Simulation summary

Q: What does PET-MAD, harmonic, on a structure that the potential relaxed and DFT didn't give for CuZn3O3 (space group Pmm2)?
A: The lowest optical phonon at Γ (negative if imaginary) by a learned potential is 11 cm⁻¹, the highest phonon at Γ without the LO shift by a learned potential is 575 cm⁻¹, the lowest phonon among the waves that double the cell (negative if imaginary) by a learned potential is -54 cm⁻¹, the most imaginary phonon (negative, or 0 if there is none) by a learned potential is -54 cm⁻¹ and the top of the phonon spectrum by a learned potential is 578 cm⁻¹.

Task: estimate the r2SCAN result for Sc2MoN4 (space group P4/nmm).
Answer: formation energy -1.22 eV/atom

Task: estimate the r2SCAN result for MnIrSi (space group Pnma).
Answer: formation energy -0.71 eV/atom

Q: What does r2SCAN give for Mg4TaN4 (space group P-1)?
A: The calculated band gap is 0.00 eV.

Task: estimate the r2SCAN result for Sc6Ir2B (space group Immm).
Answer: net magnetic moment 0.00 μB/atom

Task: estimate the HSE06 result for ThTiO4 (space group I41/a).
Answer: calculated least direct gap 5.55 eV

Q: What does r²SCAN+rVV10 give for SnSiF (space group P-1)?
A: The volume is 20.7 Å³/atom.

Task: estimate the r2SCAN result for the (001) surface of Sr2Ti2RuN5 (space group Immm).
Answer: surface energy 1.01 J/m2

Q: What does r²SCAN+rVV10 give for SnTeO4 (space group C2/c)?
A: The formation energy is -1.41 eV/atom.

Q: What does HSE06 give for Fe6TeO12 (space group R-3)?
A: The calculated least direct gap is 3.36 eV.

Q: What does r²SCAN+rVV10 give for Ge2S4F (space group C2)?
A: The calculated band gap is 0.83 eV.

Q: What does r2SCAN give for NaAtF6 (space group R-3)?
A: The formation energy is -2.17 eV/atom.

Task: estimate the r²SCAN+U result for Li8Mn3Sn4O15 (space group Cm).
Answer: largest atomic moment 3.91 μB, magnetisation 0.00 T and lead of parallel spins over the best other order -203 meV per magnetic atom

Q: What does r²SCAN+rVV10 give for Ti3AlP4 (space group Pm)?
A: The net magnetic moment is 0.02 μB/atom.

Q: What does r²SCAN+rVV10 give for Zr3Se5 (space group Fddd)?
A: The density is 5.82 g/cm³, the energy above competing phases is 5 meV/atom, the cohesive energy is 5.52 eV/atom and the states at Fermi level is 0.37 per eV per atom.

Q: What does r²SCAN+rVV10 give for LaRuF7 (space group P21)?
A: The density is 4.42 g/cm³, the energy above competing phases is 13 meV/atom and the cohesive energy is 5.00 eV/atom.

Q: What does r2SCAN give for CoRh2Te4 (space group Fd-3m)?
A: The largest atomic moment is 1.89 μB, the magnetisation is 0.00 T and the lead of parallel spins over the best other order is -119 meV per magnetic atom.

Task: estimate the the RPA on formation and cohesion (on r²SCAN's orbitals) result for P3O6F3 (space group R3m).
Answer: cohesive energy by the RPA 4.48 eV per atom and formation energy by the RPA -2.24 eV per atom

Q: What does r2SCAN give for SrTaSO7 (space group P-1)?
A: The formation energy is -2.46 eV/atom.

Q: What does r²SCAN+rVV10 give for Mn5TeCl9 (space group P21212)?
A: The net magnetic moment is 0.00 μB/atom.

Task: estimate the PBEsol result for LuYMn4 (space group I-4m2).
Answer: formation energy 0.09 eV/atom

Task: estimate the r2SCAN result for Ti3Fe3GaSi2 (space group P-62m).
Answer: formation energy -0.52 eV/atom

Task: estimate the HSE06 result for LiCa2Mn2P3 (space group Cmcm).
Answer: formation energy -0.96 eV/atom

Q: What does r²SCAN+U give for LiMoO2 (space group R-3m)?
A: The density is 5.53 g/cm³ and the energy above competing phases is -32 meV/atom.

Q: What does r²SCAN+rVV10 give for the (001) surface of Ca8CoBi3N3 (space group P4/mmm)?
A: The surface energy is 0.97 J/m2.

Q: What does r²SCAN+rVV10 give for Zr6CO8Se2 (space group P-3m1)?
A: The bulk modulus is 99 GPa.

Q: What does r2SCAN give for Sn2Si (space group Imm2)?
A: The volume is 29.7 Å³/atom.

Task: estimate the r2SCAN result for SrRu3Sb3 (space group P63/m).
Answer: volume 23.5 Å³/atom

Q: What does HSE06 give for tetragonal Na3SbS4 (space group P-421c)?
A: The net magnetic moment is 0.00 μB/atom.

Task: estimate the r2SCAN result for Ti2FeN (space group P4/nmm).
Answer: formation energy -1.08 eV/atom

Task: estimate the HSE06 result for Nd4Al2O9 (space group P21/c) (remark: 4f levels left out).
Answer: calculated band gap 5.58 eV

Task: estimate the HSE06 result for spinel CuIn5S8.
Answer: calculated least direct gap 1.24 eV
In the lab, CuIn5S8 (alloy, Fd-3m) shows a smallest direct gap of 1.62 eV (300 K, photoresponse edge of a surface barrier).